Computed values

marcasite-type RuAs2 [Pnnm] by DFT (PBE) (remark: without LO-TO splitting) => top zone-centre optical mode 291 cm-1
2H-GaAs, -2.25% [11-20] uniaxial strain, lateral dimensions fixed by r2SCAN meta-GGA => effective mass of electrons 0.06 m_0 [experimental value: unstrained GaAs (phase not stated): electron mass 0.067 m_e (zone centre)]
B2 WMo [Pm-3m] by DFT-LDA (remark: doubtful: it includes the strain energy of another functional's geometry) => E_form 0.01 eV atom⁻¹
Co2PtNiSi4 [Pm], at 3 GPa by DFT (PBE) => atomic volume 12.6 Å³/atom
Zn2Mg6CN [P4/mmm] by PET-OMat-S (machine-learned potential) => E_form -0.10 eV atom⁻¹
face-centered cubic Ti by rSCAN => atomic volume 17.1 Å³/atom [experimental value: Ti (P63/mmc): volume 17.64 Å³/atom (diffraction)]
Hf2ZrNb3N6 (hafnium zirconium niobium nitride) [P3m1], ε_biax = +1% in the (0001) plane by DFT-LDA => unit-cell edge length a 3.163 Å, unit-cell parameter c 15.12 Å, ρ 10.28 g/cm3, nearest-neighbor distance averaged over all atoms 2.207 Å, minimum first-shell distance around Hf 2.207 Å, maximum first-shell Hf–neighbour separation r_max 2.226 Å
MoSeTe [P-3m1], +3% biaxial strain in the (0001) plane, other dimensions held by PBE+D3(BJ) (remark: without LO-TO splitting) => top zone-centre optical mode 313 cm-1
Ta-V-W compound TaV2W3 [Cmmm], -1.5% strain applied along the [100] axis by PET-OMat-S (machine-learned potential) => atomic volume 15.5 Å³/atom
WMoSSe3 [P3m1], +3% [0001] uniaxial strain, lateral dimensions fixed by GLLB-SC => calculated band-gap energy 1.26 eV
Ba3Ti2SnO9 (barium titanium tin oxide) [Pmm2] by DFT-LDA => calculated minimum direct band gap 2.386 eV
Ir-Cu-Al compound IrCuAl [F-43m] by DFT (PBE) => atomic volume 15.4 Å³/atom
Ga3PAs2 [P3m1] by GFN1-xTB (tight binding) => lowest q = 0 optical phonon frequency ν_opt (minus sign if imaginary) 46.78 cm-1
α-quartz SiO2 [P3221], ε_biax = +1.2% in the (0001) plane by DFT (PBEsol) => energy difference ΔE with respect to the unstrained lattice 0.429 meV/atom, half-trace of the in-plane stress tensor (compression negative) 0.853 GPa
Sn2GeSiO8 [I-4], ε_biax = -0.8% in the (110) plane by PBE+D3(BJ) => calculated band-gap energy 1.54 eV
Zn2GaAl3O8 (zinc gallium aluminum oxide) [Cm] by MACE-MPA-0 (machine-learned potential) => E_form -2.41 eV atom⁻¹